| Formula | Symmetry | System | experiment | Theory | Remark | Result |
|---|---|---|---|---|---|---|
| Y3Co2Al9 | Immm | - | - | r²SCAN | - | density 4.18 g/cm³; energy above competing phases 83 meV/atom; cohesive energy 4.34 eV/atom; states at Fermi level 0.24 per eV per atom |
| Ca3TeO6 (tricalcium tellurate) | P2_1/c | - | - | r²SCAN | - | formation energy -2.6 eV/atom |
| SrAg6O4 | Pnna | - | - | the study of doping limits (r2SCAN, against HSE06's band edges) | - | n-type doping limit below the conduction-band bottom 0.26 eV; p-type doping limit above the valence-band top 0.07 eV; lower doping limit 0.07 eV |
| NiPdSi2 | Pmc21 | dilute Sb solute | - | r²SCAN | - | heat of solution of Sb 1.18 eV; heat of solution of Sb at saturation 1.21 eV; change of volume by one atom of Sb 10.1 Å³ |
| Zr3Ga3Al | C2/m | (100) surface | - | r²SCAN | - | work function 3.8 eV |
| CdZnSe2 | I-42d | - | CdZnSe2 (alloy, F-43m): band gap = 2.1 eV (experimental value quoted from Adachi's 2009 compilation) | HSE06 | - | calculated band gap 1.9 eV |
| BaCaTi2O6 | Amm2 | - | - | r2SCAN+rVV10 | - | volume 12 Å³/atom |
| Co6GeSi | P4/mmm | - | - | r²SCAN | - | elongation of the equilibrium shape 1; flatness of the equilibrium shape 1.02; mean surface energy of the equilibrium shape 1.91 J/m²; formation energy of a 5 nm particle 0.039 eV per atom; sphericity of the equilibrium shape 0.93 |
| Ba3Mo2O9 | R-3c | interstitial Li | - | r2SCAN, against HSE06's band edges | - | defect's donor level, below the conduction-band bottom 0.85 eV; defect's deepest level, from the nearer band edge 0.85 eV |
| HfTiAs | I4/mmm | (001) surface | - | the study of adsorption in HSE06 (starting from r2SCAN's structures) | - | adsorption energy of NH by HSE06 -0.64 eV; adsorption energy of N2 by HSE06 -0.89 eV; adsorption energy of NH less that of N2 by HSE06 0.25 eV |
| Sc2Mo3O12 (scandium(III) molybdate) | Pbcn | lithium interstitial | - | r2SCAN, against HSE06's band edges | - | defect's donor level, below the conduction-band bottom 1.15 eV; defect's deepest level, from the nearer band edge 1.15 eV |
| Hf6ON2 | P-31m | - | - | r2SCAN+rVV10 | - | net magnetic moment 0.0 μB/atom |
| In3SnO6 | R-3 | (0001) surface | - | r²SCAN | - | surface energy 0.5 J/m2 |
| Zn2SnSiN4 | Pc | carriers: holes | - | HSE06 with spin-orbit coupling where it matters, averaged at 300 K, over all directions | - | mean hole mass in HSE06 1.02 mₑ |
| NiNb4Se8 | P6_3/mmc | neutral vacancy on the selenium sublattice | - | r2SCAN+rVV10 | - | change of the net moment by a vacancy -0.42 μB |
| NdAsO4 (neodymium orthoarsenate) | P2_1/c | - | - | HSE06 | 4f levels left out | calculated band gap 6.2 eV |